Calculated properties

With DFT-HSE06, we obtain for CuHS in P213 a computed energy band gap of 3.21 eV.
With DFT-r2SCAN, we obtain for potassium azide (KN3) in R-3m a computed energy band gap of 4.63 eV.
Calculations on C49 zirconium disilicide with DFT-PBE yield a computed energy band gap of 0.00 eV. Experimentally, it has a band gap of 0 eV (metallic, no gap).
Calculations on Nb2CS MAX phase in P63/mmc with r2SCAN+rVV10 yield a computed energy band gap of 0.00 eV. In experiments on Nb2CS (P63/mmc), the band gap is 0 eV (a metal, no gap).
With DFT-r2SCAN, we obtain for As2NaPt4 in Amm2 a computed energy band gap of 0.00 eV.
Calculations on Cd3In2S6 in P3m1 with r2SCAN+rVV10 yield a computed energy band gap of 1.07 eV.
With DFT-r2SCAN, we obtain for BaPdTe in P213 a computed energy band gap of 0.98 eV.
Calculations on Ti4WSi3 in I4/mcm with DFT-r2SCAN yield a computed energy band gap of 0.00 eV.
Calculations on PtO2 in Fd-3m with DFT-HSE06 yield a computed energy band gap of 3.57 eV. Experiment gives PtO2 (P-3m1) a band gap of 1.8 eV (nanostructure, quoted from Jin et al.).
Calculations on BeNaP in P4/nmm with DD-r2SCANH yield a computed energy band gap of 2.64 eV.
With DFT-HSE06, we obtain for Be2O5Sr3 in P21/c a computed energy band gap of 5.41 eV.
Calculations on Al3Ta4 in P6/mmm with DFT-r2SCAN yield a computed energy band gap of 0.00 eV.
With DFT-PBE, we obtain for Bi2O2Sr2Te3 in C2/m a computed energy band gap of 0.97 eV.
Calculations on AsCoS3 in Pnma with DFT-HSE06 yield a computed energy band gap of 1.67 eV.
With DFT-HSE06, we obtain for GeO4W in I41/a a computed energy band gap of 1.41 eV.
With r2SCAN+U, we obtain for AsF4Mn2Y in Pmm2 a computed energy band gap of 0.00 eV.
With DFT-PBE, we obtain for cubic Laves phase Co2Zr (NM calculation) a computed energy band gap of 0.00 eV.
Calculations on zinc thioindate (ZnIn2S4) in P21 with DFT-HSE06 yield a computed energy band gap of 2.31 eV. Measurements on ZnIn2S4 (phase not stated) find a band gap of 2.6 eV (single crystal, photoelectric measurements).
Calculations on ILaTe in Pmmn with r2SCAN+D4 yield a computed energy band gap of 2.28 eV.
Calculations on Ca4Ta2O9 in P3 with DFT-HSE06 yield a computed energy band gap of 5.61 eV.
Calculations on Br3I3KNb in R3m with DFT-HSE06 yield a computed energy band gap of 1.26 eV.
Calculations on ilmenite-type lithium metaarsenate in R-3 with r2SCANh yield a computed energy band gap of 5.75 eV.
With DFT-HSE06, we obtain for KAgSe in P4/nmm a computed energy band gap of 1.37 eV.
With DFT-HSE06, we obtain for ErO8RbS2 in R32 (remark: 4f levels left out) a computed energy band gap of 7.70 eV.
With DFT-HSE06, we obtain for Ac3Te6Y in P21/m a computed energy band gap of 0.88 eV.
Calculations on CrOs in Pm-3m with DFT-r2SCAN yield a computed energy band gap of 0.00 eV.
With DFT-HSE06, we obtain for Li3Sc3Te2O12 in R3 a computed energy band gap of 5.31 eV.
With r2SCAN+rVV10, we obtain for BiSiTe3 in R-3 a computed energy band gap of 1.03 eV. Experimentally, it has a band gap of 0.25 eV (infrared absorption edge).
With DFT-HSE06, we obtain for dicesium telluride (Cs2Te) in Fm-3m a computed energy band gap of 2.57 eV. Measurements on Cs2Te (Pnma) find a band gap of 3.2 eV (p-type).
Calculations on BaPo in P63/mmc (no spin) with DFT-r2SCAN yield a computed energy band gap of 2.10 eV.
Calculations on Ba2Sb in I4/mmm with DFT-PBE yield a computed energy band gap of 0.00 eV.
Calculations on Li2Mn3Te4 in C2/m with r2SCAN+rVV10 yield a computed energy band gap of 1.70 eV.